First-principles data

- o-HfO2 [No. 29], under uniaxial strain of -2.4% in the [010] direction: HSE06@PBE calculated smallest direct gap 6.481 eV; vs experiment: unstrained HfO2 (phase not stated): smallest direct gap 5.9 eV
- 3C-SiC, at 5 gigapascals: DFT-PBE calculated smallest direct gap 4.562 eV; vs experiment: SiC (3C, F-43m) at ambient pressure: smallest direct gap 6.0 eV (298 K)
- Tl4Ga4SSe7 [No. 156]: DFT-r2SCAN calculated smallest direct gap 0.355 eV
- WReO6 [No. 123]: DFT-PBE density of states within about 0.2 eV of the Fermi level 0.173 states/eV per atom
- K2PbIF6 [No. 225]: LAK density of states within about 0.2 eV of the Fermi level 0.904 states/eV per atom
- Se [No. 152]: DFT-PBEsol calculated smallest direct gap 0.421 eV; vs experiment: smallest direct gap 1.95 eV (at an unstated temperature)
- CdMnTe2 [Cm], -1.5% uniaxial strain along [100]: DFT-PBEsol volume 31.3 Å³/atom
- SrPbHf2O6 [No. 38]: DFT-r2SCAN mean electron mass 0.77 m_e
- Ba2ZrNbO6 [No. 225]: DFT (LDA) density of states within about 0.2 eV of the Fermi level 0.217 states/eV per atom
- SnGeSc2Sb2S8 [No. 21], +4.5% biaxial strain parallel to (001): HSEsol calculated smallest direct gap 0.390 eV
- HfZr3O8 [No. 115], ε_biax = +1.5% in the (001) plane, all other strains zero: DFT-PBE mean electron mass 0.87 m_e
- MnFe2Ni3 [Pmmm], -1.2% biaxial strain in the (100) plane: DFT-PBEsol density of states within about 0.2 eV of the Fermi level 1.087 states/eV per atom, spin polarisation near the Fermi level 27.44 %, largest spin moment on one atom 2.380 μB, energy relative to the unstrained cell 3.670 meV/atom, mean in-plane stress, positive in tension -4.966 GPa
- CoNiSi2 [No. 26]: DFT-r2SCAN energy of formation -0.46 eV/atom
- Ni3SO6 [No. 146]: r²SCAN+rVV10 (remark: not the ground state) calculated band gap 1.62 eV
- RuFe6 [C2/m]: PET-OMat-S (machine-learned potential) (remark: without LO-TO splitting) top optical phonon 288 cm-1
- cubic ZrO2 [Fm-3m]: DFT (LDA) calculated band gap 3.30 eV; vs experiment: band gap 5.8 eV (cubic fluorite, indirect)